Simulation summary

formula	space group	case	method	remark	theoretical direct gap E_g,dir [eV]	experimental value
Hf2ZrS2Se4	-	sheet, uniaxially strained in-plane by +2.25%, normal to a shortest lattice vector, remaining dimensions unchanged	HSE06@PBE	-	2.406	-
LiBeP	P4/nmm	(001) plane strained biaxially by +1%	GW (G0W0@LDA)	-	2.450	-
MoSSe	P-6m2	-	GFN1-xTB (tight binding)	doubtful: it relaxed to a cell whose proportions differ from the given one's by over 8%	0.970	-
PbSe	-	sheet, +2% in-plane biaxial strain	PBEsol	-	1.221	-
InGaZnO4	R3m	-	HSE03	-	2.559	InGaZnO4 (R-3m): band gap 3.27 eV (powder, optical gap)
TiGe	F-43m	on the lattice of SnGe	r2SCAN	-	0.607	-
orthorhombic ZnSb	-	-	PBE	doubtful: the gap is so narrow that the bands may be crossed or inverted	0.486	-
Ca2PI	R-3m	ε = +2.4% along [11-20], all other strain components zero	HSE06@PBE	-	2.933	-
Rb4Si2GeCS2	Cm	under uniaxial strain of +1.6% in the [100] direction	PBE	-	1.116	-
wurtzite MgO	P6_3mc	-	GW (G0W0@PBEsol)	-	5.683	MgO (magnesia, Fm-3m): band gap 7.8 eV
Mg2Zn2Se3Te	Cm	on the lattice of Mg2Cd2Se3Te	HSE06@PBE	-	1.837	-
LiBiGe2O6	P4/mmm	-	HSE06	-	3.387	-
ordered AlP0.5As0.5	P3m1	-	HSE06@PBE	-	2.713	-
ScNbO4	P-4m2	at 20 GPa	LAK	-	2.719	ScNbO4 (monoclinic wolframite-type, P2/c) at ambient pressure: band gap 4.8 eV (powder, UV-vis diffuse reflectance)
ordered Ge0.875Si0.125	P3m1	under uniaxial strain of -1.5% in the [11-20] direction	r2SCAN	-	0.374	-
orthorhombic perovskite BaTiO3	-	-	GW (G0W0@PBE)	-	4.391	BaTiO3 (P4mm): smallest direct gap 3.05 eV (298 K, optical absorption)
ordered Ba0.75Sr0.25O	Pm-3m	applied [110]–[001] shear of +2.25%	PBE0@PBE	-	4.399	-
layered perovskite Sr2TiO4	-	(100) plane strained biaxially by +0.75%	r2SCAN	-	2.590	-
Ba2LaSbO6	R-3	-	r2SCAN	-	4.911	-
ordered AlSb0.25As0.75	P-43m	-	PBEsol	-	0.713	-
Cu2ThN2	P-3	at 6 GPa	HSE06+D4	-	1.983	-
rock salt CsH	-	-	PBEsol	-	2.066	band gap 4.4 eV (at zero pressure)
Ba3Sn2	P4_32_12	under uniaxial strain of -1.5% in the [001] direction	LDA	-	0.567	-
In4Ga2P3As3	Cm	(001) plane strained biaxially by -0.5%	optB86b-vdW	-	0.252	-
HfSSe	P3m1	-	GW (G0W0@PBE)	-	2.403	-
NaLiClBr	R3m	at a pressure of 0.5 GPa	LAK	-	5.779	-
BaFBr	P4/nmm	constrained to the SrFBr lattice	PBE+D3	-	4.316	-
Li2HfO3	C2/m	-	PBE+U	-	4.723	-
Zn2VAsO7	C2/m	-	LAK	-	2.927	-
Al2Se2ClBr	Pmm2	-	PBE0	-	2.978	-
LiBiO3	R-3	-	PBE0@PBE	-	3.437	LiBiO3 (Pccn): optical gap 1.63 eV (diffuse reflectance)
Al8AsP3Sb4	R3m	-	PBE0@PBE	-	1.718	-